Computed values

NdB4 (P4/mbm) by MS2 -> lattice constant a 7.182 Å, lattice constant c 4.096 Å; vs experiment: a = 7.219, c = 4.102 Å (tetragonal)
chalcopyrite SnCdAs₂ by AM05 -> lattice constant a 6.121 Å, lattice constant c 12.025 Å; vs experiment: a = 6.093, c = 11.936 Å (chalcopyrite, 300 K)
rutile TiO₂ by DFT (LDA) -> lattice constant a 4.548 Å, lattice constant c 2.917 Å; vs experiment: a = 4.59 Å (tP6)
MgCu2-type Al₂Sc by DFT-HSE06 -> lattice constant a 7.568 Å; vs experiment: a = 7.58 Å (powder XRD)
tetragonal TlS (I4/mcm) by MS2 -> lattice constant a 7.815 Å, lattice constant c 6.847 Å; vs experiment: a = 7.79, c = 6.79 Å (tetragonal)
Au₂Hf (I4/mmm) by LAK -> lattice constant a 3.596 Å, lattice constant c 8.887 Å; vs experiment: a = 3.527, c = 8.663 Å (MoSi2 type)
InHf₂C MAX phase (P6₃/mmc) by BLYP -> lattice constant a 3.374 Å, lattice constant c 14.991 Å; vs experiment: a = 3.308 Å (powder, X-ray diffraction)
SnTiRh₂ (I4/mmm) by revPBE+D3 -> lattice constant a 4.069 Å, lattice constant c 7.279 Å
Os₂RbO₆ (Fd3̄m) by DFT-PBEsol -> lattice constant a 10.107 Å; vs experiment: a = 10.114 Å (β-pyrochlore)
ZnCs₂Ge₃S₈ (P2₁/c) by SCAN (remark: it relaxed far from the starting structure) -> lattice constant a 7.291 Å, lattice constant b 17.044 Å, lattice constant c 15.441 Å, cell angle β 124.09 degrees
CsCl-type RuTi by HSE06+D3 -> lattice constant a 3.012 Å; vs experiment: a = 3.067 Å (B2)
FeLaO₃ perovskite (Pnma) by r2SCAN+D3 -> lattice constant a 5.557 Å, lattice constant b 7.829 Å, lattice constant c 5.533 Å; vs experiment: a = 3.92 Å (perovskite, on the paper's own axes)
L12 SnPd₃ (Pm3̄m) by DFT-HSE06 -> lattice constant a 3.999 Å; vs experiment: a = 3.97 Å (cubic (fcc))
C15 Ir₂Y by DFT-PBE -> lattice constant a 7.580 Å; vs experiment: a = 7.524 Å (C15 Cu2Mg type)
scheelite-type MoBaO₄ by DFT-PBE -> lattice constant a 5.660 Å, lattice constant c 12.930 Å; vs experiment: a = 5.62, c = 12.82 Å (scheelite, X-ray diffraction)
herzenbergite (SnS) by vdW-DF3-opt2 -> lattice constant a 11.255 Å, lattice constant b 4.013 Å, lattice constant c 4.323 Å; vs experiment: a = 11.4, b = 4.091, c = 4.21 Å (diffraction, on the paper's own axes)